[HSE] KAg2SbSe3S (Cm): calculated minimum direct band gap = 1.621 eV
[DD-r2SCANH] KCuF2 (R-3m): calculated minimum direct band gap = 7.535 eV
[HSE06+D3(BJ)] HfZrTi₂S₈ (P3m1, No. 156), under uniaxial strain of -2% in the [112̄0] direction: calculated minimum direct band gap = 1.174 eV
[r2SCAN+D3(BJ)] InGa₇Se₆S₂ (P3m1, No. 156): calculated minimum direct band gap = 1.384 eV
[DFT-LDA] Mo₂S₃Se (Pm, No. 6): calculated minimum direct band gap = 1.479 eV
[HSE12s] kesterite-type Cu₂ZnSnS₄, under uniaxial strain of +2% in the [001] direction: calculated minimum direct band gap = 1.752 eV, ΔE vs. the undeformed cell = 1.326 meV per atom, σ_uniaxial (tensile > 0) = 1.067 GPa
[HSE] Cs₃TeH (Pm3̄m, No. 221): calculated minimum direct band gap = 3.062 eV
[r²SCAN] gamma-TaNO, -2.4% biaxial (001) strain at constant perpendicular cell length: calculated minimum direct band gap = 2.933 eV [experimental value: unstrained TaNO (C2/m): smallest direct gap 2.59 eV (powder, optical)]
[evGW0@r2SCAN] Mg₃Ga₂O₆ (R3m, No. 160), constrained to the Mg₃In₂O₆ lattice: calculated minimum direct band gap = 3.510 eV
[TASK] InNbO₄ (I4̄m2, No. 119): calculated minimum direct band gap = 3.282 eV
[SG4] B1 YN, +1.2% shear deformation between [001] and [110] (remark: doubtful: the gap is so narrow that the bands may be crossed or inverted): calculated minimum direct band gap = 0.406 eV [experimental value: unstrained YN (Fm-3m): smallest direct gap 1.45 eV (powder, optical absorption edge)]
[DD-r2SCANH] LiBiS₂ (R3̄m, No. 166), (0001) in-plane biaxial strain of -0.75%: calculated minimum direct band gap = 2.255 eV